We ran r2SCAN+rVV10 on ScInF6 (scandium indium fluoride) [R-3, #148] and found that its average volume per atom is 14.0 Å³/atom.

When NdMgGa intermetallic [P-62m, #189] (pH: 7) is calculated with a Pourbaix diagram (r2SCAN, with tabulated energies of ions and oxides), the energy above the Pourbaix hull at pH = 7 and E = 1.23 V is 6.65 eV atom⁻¹, the fraction of atoms, not counting oxygen and hydrogen, that pass into solution or the gas phase at pH 7 and a potential of 1.23 V is 67 % and the V(O-containing solid products)/V(parent) at pH 7, E = 1.23 V is 0.4.

When Ca5Sb3 (calcium antimonide) [P63/mcm, #193] is calculated with r²SCAN, the density is 3.79 g/cc, the decomposition energy (negative if stable) is 12 meV/atom, the cohesive energy is 3.44 eV atom⁻¹ and the electronic density of states at the Fermi level N(EF) is 0.10 per eV per atom.

When Y4SbTe3 [Pm-3m] is calculated with r2SCAN+rVV10, with independent particles, the optical constant k of the film at 365 nm is 1.16 and the optical constant n of the film at a wavelength of 365 nm is 2.60.

When Ca11Cd4In9 intermetallic [Cmmm, #65] is calculated with r²SCAN, the average volume per atom is 27.7 Å³/atom.

We ran HSE06 on stannite-type copper cadmium tin sulfide and found that its BTE-calculated κ_latt in the direction of easiest heat flow at 300 K (DFT-HSE06) is 6.66 W/(m·K).

When BaSiP2 [I-42d, #122] is calculated with r²SCAN, the average volume per atom is 24.7 Å³/atom.

When Ag2CdSiSe2S2 [C2, #5] is calculated with r²SCAN, the magnetization M is 0.00 μB per atom.

When Ge2Te3 [P-31m, #162] is calculated with HSE06+D3, the magnetization M is 0.00 μB per atom.

When RhBi2 intermetallic [P21/c, #14] is calculated with r2SCAN+rVV10, the Drude plasma frequency for E ∥ a is 1.88 eV, the ωp,b is 2.32 eV, the ωp,c is 2.25 eV and the maximum directional plasma frequency ωp,max is 2.32 eV.

When SrNb8O14 (strontium niobium oxide) [Pbam, #55] (temperature: 300) is calculated with HSE06, the BTE-calculated κ_latt in the direction of easiest heat flow at 300 K (DFT-HSE06) is 5.14 W/(m·K), the mean lattice contribution to the thermal conductivity at 300 K with all elements monoisotopic (Boltzmann equation, HSE06) is 3.78 W/(m·K), the proportion of heat-carrying phonon scattering due to 4-phonon interactions at 300 K (Peierls-Boltzmann equation, HSE06 hybrid functional) is 10.3 %, the phonon mean free path at 50% cumulative lattice thermal conductivity at 300 K (BTE, HSE06) is 20.0 nm, the phonon thermal conductivity along a at 300 K from the BTE with HSE06 force constants is 2.81 W/(m·K) and the HSE06-BTE κl ∥ b at 300 K is 3.29 W/(m·K).

We ran r²SCAN on a (103)-oriented surface of Nd2Rh2Pd4B (neodymium rhodium palladium boride) [P4/mmm, #123] and found that its γ_surf is 1.78 J/m².

We ran HSE06 on AgZnGaTe3 (silver zinc gallium telluride) [C2221, #20] (temperature: 300) and found that its BTE-calculated κ_latt in the direction of easiest heat flow at 300 K (DFT-HSE06) is 3.32 W/(m·K), its mean lattice contribution to the thermal conductivity at 300 K with all elements monoisotopic (Boltzmann equation, HSE06) is 3.12 W/(m·K), its proportion of heat-carrying phonon scattering due to 4-phonon interactions at 300 K (Peierls-Boltzmann equation, HSE06 hybrid functional) is 18.9 %, its phonon mean free path at 50% cumulative lattice thermal conductivity at 300 K (BTE, HSE06) is 142.9 nm, its phonon thermal conductivity along a at 300 K from the BTE with HSE06 force constants is 3.21 W/(m·K) and its HSE06-BTE κl ∥ b at 300 K is 2.75 W/(m·K).

When SrMn2As2 (strontium manganese arsenide) [I4/mmm, #139] is calculated with r²SCAN, the magnetization M is 0.00 μB per atom.

We ran r²SCAN on Y9In3O2 [P-3m1] and found that its average volume per atom is 24.0 Å³/atom.

We ran r²SCAN on AgSeO4 [C2/c, #15] and found that its formation energy is -0.48 eV atom⁻¹.

When Cu2Al2Se3S [C2, #5] is calculated with r²SCAN, the κ_lat along the a axis at 300 K from the phonon Boltzmann equation in r2SCAN is 5.86 W/(m·K), the b-axis κl at T = 300 K obtained by solving the BTE with the r²SCAN functional is 5.50 W/(m·K), the c-axis lattice thermal conductivity at 300 K from the Boltzmann transport equation with r2SCAN is 5.64 W/(m·K), the phonon mean free path at which the normalized cumulative κL reaches 0.5 (BTE with r2SCAN, T = 300 K) is 140.8 nm, the Tr(κL)/3 of the isotopically pure material at 300 K (BTE, r2SCAN functional) is 5.75 W/(m·K) and the proportion of heat-carrying phonon scattering due to four-phonon interactions in an r2SCAN BTE calculation at 300 K is 14.0 %.

We ran the Boltzmann equation for a metal (r2SCAN, scaled by Ziman's formula, with PBEsol's spin-orbit correction) on Ti7TaC8 [Fm-3m] and found that its ρph(77 K) from Ziman's formula (r2SCAN, with any SOC correction) is 0.68 micro-ohm cm.

We ran r²SCAN on NiRuSe4 [P21/c] and found that its bulk modulus B is 106 GPa.

When PaSbO5 [C2/c, #15] is calculated with HSE06, the magnetization M is 0.00 μB per atom.

We ran r²SCAN on benitoite (BaTiSi3O9) and found that its shear modulus μ is 62 GPa and its E is 158 GPa.

We ran r2SCAN+U on Y2MnFeO6 [P21/c] and found that its formation energy is -2.95 eV atom⁻¹.

When Rb2SnO2 [P212121] is calculated with HSE06, the computed smallest valence-to-conduction band separation at the same k-point is 3.02 eV.

When a (110)-oriented surface of Mg3Cu4Al2 intermetallic [C2/m, #12] is calculated with r²SCAN, the WF is 4.22 eV.